{"formula": "Cd2 O6 P1 Sb1", "sg": "Cmcm", "xc": "HSE12s", "calculated direct band gap [eV]": 4.063}
{"formula": "hexagonal Li3Sb", "sg": "P63/mmc", "case": "+3.6% biaxial strain in the (0001) plane", "xc": "PBE0@PBE", "calculated direct band gap [eV]": 2.990, "experiment": "Li3Sb (Fm-3m): smallest direct gap = 3.1 eV (film, optical)"}
{"formula": "Al3 As1 Ga5 Sb7", "sg": "Pmm2", "xc": "HSE06", "calculated direct band gap [eV]": 1.033}
{"formula": "Ga1 O3 Si1", "sg": "P-31m", "case": "[1-100]–[0001] shear strain: +0.75%", "xc": "HSE12", "calculated direct band gap [eV]": 5.870}
{"formula": "Ag8 Au1", "sg": "I4/mmm", "case": "(001) plane strained biaxially by +0.5%", "xc": "r2SCAN", "volume [A^3/atom]": 17.4}
{"formula": "C6H5AsO3", "sg": "P21/m", "case": "at 1 GPa", "xc": "vdW-DF3-opt1", "calculated bandgap energy [eV]": 2.20}
{"formula": "Ta2WB6", "sg": "R-3m", "case": "+2% uniaxial strain along [11-20], other dimensions held", "xc": "r2SCAN", "average nearest-neighbor distance ⟨dNN⟩ [Å]": 1.971, "smallest first-neighbour distance of tungsten [Å]": 2.434, "longest W–X distance (X = first-shell neighbor) [Å]": 2.454}
{"formula": "Pu4LuCo3", "sg": "I4/mcm", "xc": "BEEF-vdW", "remark": "doubtful", "density of states within about 0.4 eV of the Fermi energy [states/eV per atom]": 2.618, "degree of spin polarisation around EF [%]": 78.50, "largest atomic spin magnetic moment [μB]": 5.443}